[r2SCAN] yttrium platinum silicide (Y₂PtSi) (Amm2) (remark: metallic, and in good metals electrons carry most of the heat): electronic heat conductivity λe at room temperature by the Wiedemann–Franz–Lorenz law = 14 W m⁻¹ K⁻¹, B/G = 2.28, compressional wave velocity = 4.56 km s⁻¹, transverse speed of sound = 2.40 km s⁻¹, mean acoustic wave velocity = 2.68 km s⁻¹, θ_Debye = 284 K, κL,min = 0.66 W m⁻¹ K⁻¹
[r2SCAN] CaScCu2Ga2 (P-3m1) (remark: metallic, and in good metals electrons carry most of the heat): electronic heat conductivity λe at room temperature by the Wiedemann–Franz–Lorenz law = 42 W m⁻¹ K⁻¹, B/G = 1.51, compressional wave velocity = 5.06 km s⁻¹, transverse speed of sound = 3.00 km s⁻¹, mean acoustic wave velocity = 3.32 km s⁻¹, θ_Debye = 374 K, κL,min = 0.88 W m⁻¹ K⁻¹
[r2SCAN] La-Ag-Zn-Al compound LaAgZnAl₂ (I4̄m2) (remark: metallic, and in good metals electrons carry most of the heat): electronic heat conductivity λe at room temperature by the Wiedemann–Franz–Lorenz law = 48 W m⁻¹ K⁻¹, B/G = 1.88, compressional wave velocity = 4.80 km s⁻¹, transverse speed of sound = 2.67 km s⁻¹, mean acoustic wave velocity = 2.98 km s⁻¹, θ_Debye = 322 K, κL,min = 0.75 W m⁻¹ K⁻¹
[r2SCAN] YbMgGa4 (P-6m2) (remark: metallic, and in good metals electrons carry most of the heat): electronic heat conductivity λe at room temperature by the Wiedemann–Franz–Lorenz law = 32 W m⁻¹ K⁻¹, B/G = 1.65, compressional wave velocity = 4.13 km s⁻¹, transverse speed of sound = 2.39 km s⁻¹, mean acoustic wave velocity = 2.66 km s⁻¹, θ_Debye = 297 K, κL,min = 0.70 W m⁻¹ K⁻¹
[r2SCAN] titanium iridium nitride (Ti₂IrN) (R3̄m) (remark: metallic, and in good metals electrons carry most of the heat): electronic heat conductivity λe at room temperature by the Wiedemann–Franz–Lorenz law = 27 W m⁻¹ K⁻¹, B/G = 2.30, compressional wave velocity = 6.28 km s⁻¹, transverse speed of sound = 3.30 km s⁻¹, mean acoustic wave velocity = 3.69 km s⁻¹, θ_Debye = 475 K, κL,min = 1.3 W m⁻¹ K⁻¹
[r2SCAN] Zr-Zn-In compound ZrZn₂In (P4/mmm) (remark: metallic, and in good metals electrons carry most of the heat): electronic heat conductivity λe at room temperature by the Wiedemann–Franz–Lorenz law = 50 W m⁻¹ K⁻¹, B/G = 1.56, compressional wave velocity = 4.94 km s⁻¹, transverse speed of sound = 2.90 km s⁻¹, mean acoustic wave velocity = 3.22 km s⁻¹, θ_Debye = 365 K, κL,min = 0.87 W m⁻¹ K⁻¹
[r2SCAN] LaRhAsO (P4/nmm) (remark: metallic, and in good metals electrons carry most of the heat): electronic heat conductivity λe at room temperature by the Wiedemann–Franz–Lorenz law = 8.8 W m⁻¹ K⁻¹, B/G = 2.21, compressional wave velocity = 4.54 km s⁻¹, transverse speed of sound = 2.41 km s⁻¹, mean acoustic wave velocity = 2.69 km s⁻¹, θ_Debye = 304 K, κL,min = 0.75 W m⁻¹ K⁻¹
[r2SCAN] calcium palladium phosphide (Ca₄Pd₅P₅) (Cmcm) (remark: metallic, and in good metals electrons carry most of the heat): Wiedemann–Franz estimate of the electron thermal conductivity in PBEsol at room temperature = 15 W m⁻¹ K⁻¹, B/G = 2.38, compressional wave velocity = 5.37 km s⁻¹, transverse speed of sound = 2.78 km s⁻¹, mean acoustic wave velocity = 3.12 km s⁻¹, θ_Debye = 350 K, κL,min = 0.87 W m⁻¹ K⁻¹
[r2SCAN] NiAs-type IrSn (remark: metallic, and in good metals electrons carry most of the heat): electronic heat conductivity λe at room temperature by the Wiedemann–Franz–Lorenz law = 75 W m⁻¹ K⁻¹, B/G = 2.75, compressional wave velocity = 4.39 km s⁻¹, transverse speed of sound = 2.17 km s⁻¹, mean acoustic wave velocity = 2.44 km s⁻¹, θ_Debye = 270 K, κL,min = 0.67 W m⁻¹ K⁻¹
[r2SCAN] yttrium nickel germanide (YNiGe₃) (Cmmm) (remark: metallic, and in good metals electrons carry most of the heat): electronic heat conductivity λe at room temperature by the Wiedemann–Franz–Lorenz law = 26 W m⁻¹ K⁻¹, B/G = 1.56, compressional wave velocity = 5.39 km s⁻¹, transverse speed of sound = 3.17 km s⁻¹, mean acoustic wave velocity = 3.51 km s⁻¹, θ_Debye = 400 K, κL,min = 0.95 W m⁻¹ K⁻¹; vs measured: Debye temperature = 236 K (from the heat capacity, on a single crystal)
[r2SCAN] Ta4Co3 (P6/mmm) (remark: metallic, and in good metals electrons carry most of the heat): electronic heat conductivity λe at room temperature by the Wiedemann–Franz–Lorenz law = 20 W m⁻¹ K⁻¹, B/G = 1.90, compressional wave velocity = 5.01 km s⁻¹, transverse speed of sound = 2.79 km s⁻¹, mean acoustic wave velocity = 3.11 km s⁻¹, θ_Debye = 378 K, κL,min = 0.99 W m⁻¹ K⁻¹
[r2SCAN] YCoSi2 (Cmcm) (remark: metallic, and in good metals electrons carry most of the heat): electronic heat conductivity λe at room temperature by the Wiedemann–Franz–Lorenz law = 30 W m⁻¹ K⁻¹, B/G = 2.04, compressional wave velocity = 6.46 km s⁻¹, transverse speed of sound = 3.51 km s⁻¹, mean acoustic wave velocity = 3.92 km s⁻¹, θ_Debye = 462 K, κL,min = 1.2 W m⁻¹ K⁻¹
[r2SCAN] samarium palladium antimonide (SmPdSb₂) (P4/nmm) (remark: metallic, and in good metals electrons carry most of the heat): electronic heat conductivity λe at room temperature by the Wiedemann–Franz–Lorenz law = 14 W m⁻¹ K⁻¹, B/G = 2.31, compressional wave velocity = 3.67 km s⁻¹, transverse speed of sound = 1.92 km s⁻¹, mean acoustic wave velocity = 2.15 km s⁻¹, θ_Debye = 221 K, κL,min = 0.50 W m⁻¹ K⁻¹
[r2SCAN] Ta-Nb compound TaNb (Fd3̄m) (remark: metallic, and in good metals electrons carry most of the heat): electronic heat conductivity λe at room temperature by the Wiedemann–Franz–Lorenz law = 44 W m⁻¹ K⁻¹, B/G = 3.83, compressional wave velocity = 4.50 km s⁻¹, transverse speed of sound = 1.98 km s⁻¹, mean acoustic wave velocity = 2.24 km s⁻¹, θ_Debye = 254 K, κL,min = 0.68 W m⁻¹ K⁻¹; vs measured: TaNb (alloy, Im-3m): Debye temperature = 239 K (calorimetric, T³ term of normal-state heat capacity)
[r2SCAN] Sc-Rh-Pd compound Sc₂RhPd (P4/mmm) (remark: metallic, and in good metals electrons carry most of the heat): electronic heat conductivity λe at room temperature by the Wiedemann–Franz–Lorenz law = 86 W m⁻¹ K⁻¹, B/G = 3.08, compressional wave velocity = 5.16 km s⁻¹, transverse speed of sound = 2.46 km s⁻¹, mean acoustic wave velocity = 2.76 km s⁻¹, θ_Debye = 319 K, κL,min = 0.84 W m⁻¹ K⁻¹
[r2SCAN] Sc-Al compound Sc₃Al (Pm3̄m) (remark: metallic, and in good metals electrons carry most of the heat): electronic heat conductivity λe at room temperature by the Wiedemann–Franz–Lorenz law = 16 W m⁻¹ K⁻¹, B/G = 1.44, compressional wave velocity = 6.39 km s⁻¹, transverse speed of sound = 3.84 km s⁻¹, mean acoustic wave velocity = 4.25 km s⁻¹, θ_Debye = 452 K, κL,min = 1.0 W m⁻¹ K⁻¹
[r2SCAN] Hf2C (P-3m1) (remark: metallic, and in good metals electrons carry most of the heat): electronic heat conductivity λe at room temperature by the Wiedemann–Franz–Lorenz law = 28 W m⁻¹ K⁻¹, B/G = 2.25, compressional wave velocity = 4.34 km s⁻¹, transverse speed of sound = 2.29 km s⁻¹, mean acoustic wave velocity = 2.56 km s⁻¹, θ_Debye = 300 K, κL,min = 0.77 W m⁻¹ K⁻¹
[r2SCAN] scandium copper silicide (Sc₃Cu₄Si₂) (P6̄2m) (remark: metallic, and in good metals electrons carry most of the heat): electronic heat conductivity λe at room temperature by the Wiedemann–Franz–Lorenz law = 35 W m⁻¹ K⁻¹, B/G = 1.77, compressional wave velocity = 6.23 km s⁻¹, transverse speed of sound = 3.54 km s⁻¹, mean acoustic wave velocity = 3.93 km s⁻¹, θ_Debye = 470 K, κL,min = 1.2 W m⁻¹ K⁻¹
[r2SCAN] C14 Laves phase Na₂Ba (remark: metallic, and in good metals electrons carry most of the heat): electronic heat conductivity λe at room temperature by the Wiedemann–Franz–Lorenz law = 20 W m⁻¹ K⁻¹, B/G = 1.73, compressional wave velocity = 2.62 km s⁻¹, transverse speed of sound = 1.50 km s⁻¹, mean acoustic wave velocity = 1.66 km s⁻¹, θ_Debye = 137 K, κL,min = 0.24 W m⁻¹ K⁻¹
[r2SCAN] Sc-Pt-Zn compound ScPt₂Zn₃ (P6/mmm) (remark: metallic, and in good metals electrons carry most of the heat): Wiedemann–Franz estimate of the electron thermal conductivity in PBEsol at room temperature = 50 W m⁻¹ K⁻¹, B/G = 2.74, compressional wave velocity = 4.48 km s⁻¹, transverse speed of sound = 2.22 km s⁻¹, mean acoustic wave velocity = 2.49 km s⁻¹, θ_Debye = 294 K, κL,min = 0.78 W m⁻¹ K⁻¹
[r2SCAN] ScZr3Sn2 (P-4m2) (remark: metallic, and in good metals electrons carry most of the heat): electronic heat conductivity λe at room temperature by the Wiedemann–Franz–Lorenz law = 10 W m⁻¹ K⁻¹, B/G = 2.26, compressional wave velocity = 4.85 km s⁻¹, transverse speed of sound = 2.56 km s⁻¹, mean acoustic wave velocity = 2.86 km s⁻¹, θ_Debye = 299 K, κL,min = 0.68 W m⁻¹ K⁻¹
[r2SCAN] La-Ni-Ga compound La₃Ni₄Ga₂ (C2/m) (remark: metallic, and in good metals electrons carry most of the heat): electronic heat conductivity λe at room temperature by the Wiedemann–Franz–Lorenz law = 7.4 W m⁻¹ K⁻¹, B/G = 4.10, compressional wave velocity = 3.89 km s⁻¹, transverse speed of sound = 1.67 km s⁻¹, mean acoustic wave velocity = 1.89 km s⁻¹, θ_Debye = 209 K, κL,min = 0.55 W m⁻¹ K⁻¹
[r2SCAN] strontium titanium nitride (SrTi₂N₃) (Immm) (remark: metallic, and in good metals electrons carry most of the heat): electronic heat conductivity λe at room temperature by the Wiedemann–Franz–Lorenz law = 16 W m⁻¹ K⁻¹, B/G = 1.68, compressional wave velocity = 8.00 km s⁻¹, transverse speed of sound = 4.61 km s⁻¹, mean acoustic wave velocity = 5.12 km s⁻¹, θ_Debye = 656 K, κL,min = 1.8 W m⁻¹ K⁻¹
[r2SCAN] Sr-Zn-Ga compound SrZnGa (Imm2) (remark: metallic, and in good metals electrons carry most of the heat): electronic heat conductivity λe at room temperature by the Wiedemann–Franz–Lorenz law = 15 W m⁻¹ K⁻¹, B/G = 1.43, compressional wave velocity = 4.03 km s⁻¹, transverse speed of sound = 2.42 km s⁻¹, mean acoustic wave velocity = 2.68 km s⁻¹, θ_Debye = 278 K, κL,min = 0.60 W m⁻¹ K⁻¹
[r2SCAN] Sc-Mg-Zn compound Sc₃MgZn₄ (I4/mmm) (remark: metallic, and in good metals electrons carry most of the heat): electronic heat conductivity λe at room temperature by the Wiedemann–Franz–Lorenz law = 29 W m⁻¹ K⁻¹, B/G = 1.53, compressional wave velocity = 5.44 km s⁻¹, transverse speed of sound = 3.22 km s⁻¹, mean acoustic wave velocity = 3.56 km s⁻¹, θ_Debye = 405 K, κL,min = 0.96 W m⁻¹ K⁻¹
[r2SCAN] ullmannite-type PdSbS (remark: metallic, and in good metals electrons carry most of the heat): electronic heat conductivity λe at room temperature by the Wiedemann–Franz–Lorenz law = 16 W m⁻¹ K⁻¹, B/G = 2.59, compressional wave velocity = 4.49 km s⁻¹, transverse speed of sound = 2.27 km s⁻¹, mean acoustic wave velocity = 2.54 km s⁻¹, θ_Debye = 277 K, κL,min = 0.68 W m⁻¹ K⁻¹
[r2SCAN] Zr-Cu-Au compound ZrCuAu (P6̄m2) (remark: metallic, and in good metals electrons carry most of the heat): electronic heat conductivity λe at room temperature by the Wiedemann–Franz–Lorenz law = 23 W m⁻¹ K⁻¹, B/G = 3.05, compressional wave velocity = 4.21 km s⁻¹, transverse speed of sound = 2.01 km s⁻¹, mean acoustic wave velocity = 2.26 km s⁻¹, θ_Debye = 262 K, κL,min = 0.70 W m⁻¹ K⁻¹
[r2SCAN] Hf2MoCu (P4/mmm) (remark: metallic, and in good metals electrons carry most of the heat): electronic heat conductivity λe at room temperature by the Wiedemann–Franz–Lorenz law = 28 W m⁻¹ K⁻¹, B/G = 2.68, compressional wave velocity = 4.17 km s⁻¹, transverse speed of sound = 2.08 km s⁻¹, mean acoustic wave velocity = 2.34 km s⁻¹, θ_Debye = 268 K, κL,min = 0.69 W m⁻¹ K⁻¹
[r2SCAN] La-Y-Ni-Ga compound LaYNi₄Ga₂ (P6̄m2) (remark: metallic, and in good metals electrons carry most of the heat): electronic heat conductivity λe at room temperature by the Wiedemann–Franz–Lorenz law = 34 W m⁻¹ K⁻¹, B/G = 2.58, compressional wave velocity = 4.45 km s⁻¹, transverse speed of sound = 2.25 km s⁻¹, mean acoustic wave velocity = 2.52 km s⁻¹, θ_Debye = 290 K, κL,min = 0.74 W m⁻¹ K⁻¹
[r2SCAN] lanthanum hafnium arsenide (LaHfAs₂) (R3̄m) (remark: metallic, and in good metals electrons carry most of the heat): electronic heat conductivity λe at room temperature by the Wiedemann–Franz–Lorenz law = 33 W m⁻¹ K⁻¹, B/G = 1.68, compressional wave velocity = 4.65 km s⁻¹, transverse speed of sound = 2.68 km s⁻¹, mean acoustic wave velocity = 2.97 km s⁻¹, θ_Debye = 307 K, κL,min = 0.67 W m⁻¹ K⁻¹
[r2SCAN] BaRh2B2 (I4/mmm) (remark: metallic, and in good metals electrons carry most of the heat): electronic heat conductivity λe at room temperature by the Wiedemann–Franz–Lorenz law = 29 W m⁻¹ K⁻¹, B/G = 1.81, compressional wave velocity = 4.96 km s⁻¹, transverse speed of sound = 2.80 km s⁻¹, mean acoustic wave velocity = 3.12 km s⁻¹, θ_Debye = 357 K, κL,min = 0.87 W m⁻¹ K⁻¹
[r2SCAN] Sc-Ru-Cu compound Sc₃RuCu₂ (P4/mmm) (remark: metallic, and in good metals electrons carry most of the heat): electronic heat conductivity λe at room temperature by the Wiedemann–Franz–Lorenz law = 50 W m⁻¹ K⁻¹, B/G = 2.17, compressional wave velocity = 5.43 km s⁻¹, transverse speed of sound = 2.91 km s⁻¹, mean acoustic wave velocity = 3.24 km s⁻¹, θ_Debye = 377 K, κL,min = 0.95 W m⁻¹ K⁻¹